We ran r2SCAN+rVV10 on MgTiTe in P3m1, No. 156 and found that its cell volume per atom is 28.3 A^3/atom.
When ZrO(CO3) in Pnma, No. 62 is calculated with r2SCAN+rVV10, the cell volume per atom is 12.7 A^3/atom.
We ran r2SCAN on Ca4P2Te in Pnma and found that its magnetic moment is 0.00 μB/atom.
When LiMg2VNi2 in I4_1/amd, No. 141 is calculated with r2SCAN, the max. atomic moment is 1.17 μB, the spontaneous magnetization is 0.08 T, the absolute value of the spin polarization at E_F is 25 % and the energy of the lowest non-ferromagnetic order relative to the ferromagnetic state is -26 meV per magnetic atom.
We ran r2SCAN+U on Fe2MoO6 in P-1 and found that its enthalpy of formation is -1.69 eV per atom.
When SrIr2O5 in Pbcm, No. 57 is calculated with r2SCAN (remark: the magnetic order is undecided), the max. atomic moment is 0.29 μB, the spontaneous magnetization is 0.15 T, the absolute value of the spin polarization at E_F is 21 % and the energy of the lowest non-ferromagnetic order relative to the ferromagnetic state is 0.0 meV per magnetic atom.
When Nb2SeS2 in C2221 is calculated with r2SCAN+rVV10, the cell volume per atom is 19.1 A^3/atom.
We ran r2SCAN on Rb2SrBeH6 in Pmc21 and found that its density is 2.65 g/cm^3, its energy relative to competing phases is 42 meV atom⁻¹ and its cohesive energy per atom is 2.52 eV per atom.
We ran PBEsol on LiScRhBi in F-43m, No. 216 and found that its shear modulus is 46 GPa and its tensile modulus is 119 GPa.
When NaBaOsReO6 in F-43m is calculated with HSE06, the cell volume per atom is 12.2 A^3/atom.
When Cs3FeI5 in Pma2 is calculated with r2SCAN+U+rVV10, the cell volume per atom is 44.1 A^3/atom.
When MnCo3Ga4 in I4/mmm, No. 139 is calculated with r2SCAN, the magnetic moment is 0.00 μB/atom.
When Cs2ZnSiS4 in C2, No. 5 is calculated with HSE06, the calculated bandgap energy is 4.51 eV.
We ran r2SCAN+U on SrTi3O4 in P21 and found that its magnetic moment is 0.00 μB/atom.
We ran r2SCAN on Sc4N in P4/mmm, No. 123 and found that its max. atomic moment is 0.51 μB, its spontaneous magnetization is 0.29 T and its absolute value of the spin polarization at E_F is 6 %.
When LiMgMoN3 in Cc, No. 9 is calculated with r2SCAN, the cell volume per atom is 12.6 A^3/atom.
Experimentally, VO2 (C2/m) has a bulk modulus of 129.1 GPa (nanostructure, X-ray diffraction in a diamond anvil cell). When VO2(B) in C2/m, No. 12 is calculated with r2SCAN, the bulk modulus K is 172 GPa.
When Cr3Ti2S6 in R-3 is calculated with r2SCAN, the enthalpy of formation is -1.22 eV per atom.
We ran r2SCAN on Ga5RuO4 in P-1, No. 2 and found that its enthalpy of formation is -1.40 eV per atom.
When GaTi2TaO8 in P2/c, No. 13 is calculated with r2SCANh, the cell volume per atom is 10.4 A^3/atom.
When Nd4Cu5O11 in C2/m, No. 12 is calculated with r2SCAN+U, the shear modulus is 61 GPa and the tensile modulus is 161 GPa.
We ran HSE06 on Ba2SrSeO6 in Fm-3m and found that its calculated bandgap energy is 4.57 eV.
When CaCl2F8 in C2/c, No. 15 is calculated with diffusion Monte Carlo on cohesion (with LDA's fixed nodes), the E_coh (DMC) is 2.45 eV per atom.
We ran r2SCAN on ZrGa3 in I4/mmm, No. 139 (no spin) and found that its calculated bandgap energy is 0.00 eV.